First-principles data

Crystal; Space group; Case; Method; Remark; Result; experiment
Ga1 Hf2 N1; R-3m; -0.5% uniaxial deformation along [11-20]; DFT (PBEsol); -; calculated E_gap 0.0 eV; -
Cr1 Fe3; Pm-3n; -; hybrid DFT (HSE06); doubtful; magnetization M 1.4 μB per atom; -
Si4H8N2S2; C2/c; -1% biaxial strain in the (100) plane; DD-r²SCANH; -; calculated E_gap 5.7 eV; -
Al5 As7 Ga1 In1; R3m; -; hybrid DFT (HSE06); -; "elastic modulus C33 145.9 GPa; elastic modulus C44 36.97 GPa; Poisson's ratio from the Hill-averaged bulk and shear moduli 0.256; empirical Vickers hardness estimate 6.350 GPa; polycrystalline longitudinal elastic wave velocity vl 5.509 km s⁻¹; polycrystalline transverse sound velocity 3.155 km s⁻¹"; -
chalcopyrite zinc silicon arsenide; -; -2.4% equibiaxial strain in (110); evGW0@r²SCAN; -; calculated E_gap 1.5 eV; unstrained ZnSiAs2 (I-42d): band gap 1.74 eV
Au8Al; C2/m; -; DFT (PBEsol); -; formation enthalpy -0.1 eV/atom; -
Sc2Ag2Cu2InGa; P-4m2; -; r²SCAN+SOC; -; density of electronic states g(E) within roughly 0.2 eV on either side of the Fermi level 0.349 states/eV per atom; -
Ga1 N1 O1 Zn1; Pca21; -1.5% uniaxial deformation along [100]; PET-OMat-S (machine-learned potential); -; "E_strained − E_unstrained 1.656 meV per atom; uniaxial stress (+ tensile, − compressive) -2.901 GPa"; -
C1 Si7; P-4m2; +1.5% uniaxial deformation along [110]; MEAM (force field); -; cell volume per atom 18 Å^3/atom; -
Al4 Cu5; I4/mmm; -; PET-MAD-S 1.6 (machine-learned potential); -; cell volume per atom 13 Å^3/atom; -
Al1 Ga1 O7 Zn4; P63/mmc; -; MACE-MPA-0 (machine-learned potential); -; formation enthalpy -1.9 eV/atom; -
Cr4 Ta5 W1; P4/mmm; at 3 GPa; HISS; -; calculated E_gap 0.0 eV; -
rock-salt yttrium nitride; Fm-3m; -; WC; -; cell volume per atom 14 Å^3/atom; volume 14.65 Å³/atom (diffraction)
copper(II) chromate; Cmcm; +1.6% uniaxial deformation along [100]; DFT (r2SCAN); -; "average nearest-neighbor distance ⟨dNN⟩ 1.709 Å; minimum distance from O to its nearest neighbors 1.643 Å; maximum distance from O to its first-shell neighbors 1.699 Å; average strain perpendicular to the loading direction -0.617 %"; -
Al3 Ga3 S6 Se2 Te1; Cm; +3% biaxial strain parallel to (001), zero out-of-plane strain; DFT-LDA; -; electron band mass 0.23 m_0; -
K2LiBi; Cmcm; -; PET-MAD-S 1.6 (machine-learned potential); -; formation enthalpy -0.6 eV/atom; -
La1 Pt1 Ru1 Si2; P4/nmm; -; SevenNet-l3i5 (machine-learned potential); -; "elastic modulus C44 38.96 GPa; Poisson's ratio from the Hill-averaged bulk and shear moduli 0.363; polycrystalline longitudinal elastic wave velocity vl 4.759 km s⁻¹; polycrystalline transverse sound velocity 2.208 km s⁻¹; Debye temperature from elastic constants 281.8 K"; -
Cd2 Hg3 S2 Te3; Imm2; at 4.5 GPa; DFT (PBEsol); -; density of electronic states g(E) within roughly 0.2 eV on either side of the Fermi level 0.365 states/eV per atom; -
Ag4 In2 Sb1 Sn1; Pm; -; hybrid DFT (HSE06); -; formation enthalpy 0.0 eV/atom; -
Mo1 W6; C2/m; at 6 GPa; optB88-vdW; -; density of electronic states g(E) within roughly 0.2 eV on either side of the Fermi level 0.506 states/eV per atom; -
Ga1 Ni2 Pt1 Sc4; R-3m; -; WC; -; density of electronic states g(E) within roughly 0.2 eV on either side of the Fermi level 0.657 states/eV per atom; -
Cd1 Ge1 Rb2 Se4; I-4; in the unit cell of K2CdGeSe4; evGW0@r²SCAN; -; calculated E_gap 3.4 eV; -
O2 Sb1 Ti3; P-3m1; at 6 GPa; HISS; -; density of electronic states g(E) within roughly 0.2 eV on either side of the Fermi level 0.478 states/eV per atom; -
Sb4 Te3; R-3m; -1.2% uniaxial deformation along [0001]; r²SCAN+D3(BJ); -; "cell length a 4.311 Å; c-axis lattice parameter 83.06 Å; density 6.482 g cm⁻³; average nearest-neighbor distance ⟨dNN⟩ 3.002 Å; minimum distance from Sb to its nearest neighbors 2.917 Å; maximum distance from Sb to its first-shell neighbors 3.168 Å"; unstrained Sb4 Te3 (R-3m): a = 4.275, c = 83.564 Å (293 K, diffraction)
La4 Mg4 N4 O3 S1; Cm; -; hybrid DFT (HSE06); -; "minimum distance from O to its nearest neighbors 1.944 Å; maximum distance from O to its first-shell neighbors 2.362 Å"; -
As1 Ca3 Hg2 P3; Cm; -; DFT (r2SCAN); -; density of electronic states g(E) within roughly 0.2 eV on either side of the Fermi level 0.055 states/eV per atom; -
Fe6 Ni7 Pt1; P4/mmm; -; DFT (r2SCAN); -; magnetization M 1.6 μB per atom; -
tellurium; P3121; +2.4% uniaxial deformation along [0001]; DFT (r2SCAN); -; cell volume per atom 36 Å^3/atom; unstrained Te (P3221): volume 33.77 Å³/atom (diffraction)
O2 S3 Sr2 Y2; C2/m; -; EV93; doubtful; electron band mass 0.81 m_0; -
Cu1 In2 Ni1; P-6m2; -; DFT (PBEsol); -; cell volume per atom 16 Å^3/atom; -
Fe1 Ni4 Zn3; P4/mmm; -; DFT (PBEsol); -; cell volume per atom 11 Å^3/atom; -
Y6ScGaN8; P2/m; -; DFT-LDA; -; calculated E_gap 0.3 eV; -